First-principles data

| Crystal | Symmetry | Case | Functional | Remark | Result | experiment |
|---|---|---|---|---|---|---|
| trigonal GeSSe | P3m1 | - | DFT-LDA | - | average volume per atom 20.1 Å^3/atom | - |
| tetrataenite (FeNi) | - | (001) plane strained biaxially by -1% | DFT (PBE) | - | average volume per atom 11.2 Å^3/atom | unstrained FeNi (P4/mmm): volume 11.49 Å³/atom (diffraction) |
| CdF2 (cadmium fluoride) | - | isolated sheet | RPBE | - | calculated band-gap energy 3.97 eV | - |
| In5Ga3Te8 | C2 | +1.6% biaxial strain in the (100) plane | DFT (PBEsol) | - | average volume per atom 30.1 Å^3/atom | - |
| monoclinic NbW2MoSi8 (niobium tungsten molybdenum silicide) | P2/m | (010) plane strained biaxially by +0.75% | DFT-LDA | - | average volume per atom 13.6 Å^3/atom | - |
| Pd2Co3 | R-3m | - | revPBE | - | total magnetic moment per atom 1.21 μB per atom | - |
| rhombohedral ordered Ga0.6Al0.4N | R3m | - | r2SCAN meta-GGA | - | electron effective mass 0.23 m_0 | - |
| LiNbO3-type FeTiO3 | - | (0001) plane strained biaxially by +2.25% | PET-OMat-S (machine-learned potential) | - | average volume per atom 11.1 Å^3/atom | unstrained FeTiO3 (R-3): volume 10.53 Å³/atom (diffraction) |
| CdNiCl4 | C2/m | +2.4% uniaxial strain along [010] | PBE0 | - | calculated band-gap energy 5.06 eV | - |
| SnSi3Ge4 | Cm | Cm order with 42% unlike pairs | GFN1-xTB (tight binding) | - | total energy with respect to the Cm configuration with 33% unlike-atom pairs -6.715 meV/atom | - |
| Cr2WMoN4 | P3m1 | +0.8% biaxial strain in the (0001) plane | DFT (PBE) | - | unit cell dimension a 2.803 angstrom; length of lattice vector c 21.80 angstrom; ρ 9.848 g/cm³; mean nearest-neighbour (NN) spacing 2.093 angstrom; shortest N–X distance (X in the first shell) 2.046 angstrom; longest N bond length in the first coordination shell 2.209 angstrom | - |
| hexagonal Ti3Bi intermetallic | P6_3/mmc | (0001) plane strained biaxially by +2% | r2SCAN meta-GGA | - | near-Fermi-level density of states (DOS, window half-width ≈ 0.2 eV) 1.496 states/eV per atom | - |
| orthorhombic BaSnZr2O6 (barium tin zirconium oxide) | Pmm2 | - | DFT (PBE) | - | ρ 5.894 g/cm³; mean nearest-neighbour (NN) spacing 2.168 angstrom; unit cell dimension a 4.196 angstrom; cell parameter along the b axis 8.395 angstrom; length of lattice vector c 4.275 angstrom; average distance from the Ba site to its 8 nearest neighbors 2.883 angstrom | - |
| VTaSe2S2 | - | isolated sheet | DFT (PBEsol) | - | near-Fermi-level density of states (DOS, window half-width ≈ 0.2 eV) 0.531 states/eV per atom; electron spin polarization in an energy window around E_F 13.28 %; largest on-site spin moment 0.855 Bohr magnetons | - |
| cubic BAs | F-43m | under 4 GPa pressure | DFT (PBE) | - | unit cell dimension a 4.770 angstrom; ρ 5.247 g/cm³; mean nearest-neighbour (NN) spacing 2.065 angstrom; average distance from the B site to its 4 nearest neighbors 2.065 angstrom | BAs (cubic, F-43m) at ambient pressure: a = 4.777 Å (298 K); BAs (zincblende, F-43m) at ambient pressure: density 5.22 g/cm³ (300 K) |
| trigonal TiMoN2 (titanium molybdenum nitride) | P-3m1 | - | AM05 | - | ⟨v_F⟩ 3.392 10⁵ m/s | - |
| wurtzite AlP | - | - | GFN1-xTB (tight binding) | - | B_0 68 GPa | AlP (F-43m): bulk modulus 95 GPa |
| monoclinic Al2VP3O12 | C2 | - | r2SCAN meta-GGA | - | total magnetic moment per atom 0.11 μB per atom | - |
| CdScInO4 | R3m | - | SevenNet-0 (machine-learned potential) | - | average volume per atom 14.2 Å^3/atom | - |
| tetragonal ZrWTe8 (zirconium tungsten telluride) | P422 | - | WC | - | near-Fermi-level density of states (DOS, window half-width ≈ 0.2 eV) 0.305 states/eV per atom | - |
| monoclinic Mo2W2S7Se | Pm | -3% uniaxial deformation along [010], cell otherwise fixed | PBE+D3(BJ) | doubtful | electron effective mass 0.55 m_0 | - |
| anatase-type ZrO2 | - | - | DFT (PBE) | - | formation energy from the elements -3.45 eV atom⁻¹ | ZrO2 (baddeleyite, P21/c): formation enthalpy -1097.5 kJ/mol (298.15 K) |
| orthorhombic Ta2Si2CGe3 | Cmm2 | - | DFT-LDA | doubtful: the cell's symmetry or starting geometry may have kept it from a lower structure | near-Fermi-level density of states (DOS, window half-width ≈ 0.4 eV) 0.459 states/eV per atom | - |
| CaSrTi2O6 | P4mm | - | DFT (PBE) | doubtful | electron effective mass 0.66 m_0 | - |
| cubic Zn2SiO4 | Fd-3m | - | DFT (PBEsol) | - | ρ 5.446 g/cm³; mean nearest-neighbour (NN) spacing 1.792 angstrom; unit cell dimension a 8.161 angstrom; average distance from the Zn site to its 6 nearest neighbors 2.098 angstrom | Zn2SiO4 (willemite, R-3): density 3.9 g/cm³ |
| trigonal SrMn2SbBi | P3m1 | - | optB88-vdW | - | largest on-site spin moment 3.617 Bohr magnetons | - |
| tetragonal rutile SnO2 | - | - | DFT (PBE) | doubtful | average ε_∞ 4.821; directionally averaged long-wavelength refractive index 2.196 | electronic permittivity 4.1 (approximate value), refractive index 2.006 (rutile) |
| GaAl2N3 | Cm | +3% uniaxial strain along [100], other dimensions held | PET-MAD-S 1.6 (machine-learned potential) | - | strain energy per atom 10.51 meV/atom; axial stress under uniaxial loading (tensile positive) 10.17 GPa | - |
| orthorhombic Si2P2O | Cmc2_1 | (001) plane strained biaxially by -2% | DFT (PBE) | - | longest O bond length in the first coordination shell 1.681 angstrom; lattice strain Δd/d_0 of the (001) planes 0.332 % | - |
| monoclinic GaTaO4 (gallium tantalum oxide) | C2 | - | TPSS | doubtful | hole eff. mass (directional harmonic avg.) 5.104 m_0 | - |
| MoSSe | - | isolated sheet, +2% equibiaxial in-plane strain | HSE06@PBE | - | calculated lowest direct band-gap energy E_dir 1.817 eV | - |
| cubic Sr7CaTi8O24 (strontium calcium titanium oxide) | Pm-3m | - | PET-OMat-S (machine-learned potential) | - | average volume per atom 12.2 Å^3/atom | - |